Compound; Symmetry; System; Functional; Volume per atom [Å³ per atom]; expt.
YHfN2; R-3m; -; MS-PBEl; 12.9; -
MgLuAlO4; Imma; +1% uniaxial strain along [010]; r2SCAN; 11.6; -
Zn4SnSiO8; I-4; -; r2SCAN; 12.3; -
FePd2Cu; Fmmm; -; r2SCAN; 13.5; -
D019 WCo3; P63/mmc; -; r2SCAN; 11.4; volume 11.69 Å³/atom (diffraction)
MgZn6Te7; R3m; -; PET-OMat-S (machine-learned potential); 30.2; -
CsK2As; Fm-3m; -; r2SCAN; 35.4; -
Rb3K3OTe2; Fmm2; -; LDA; 32.3; -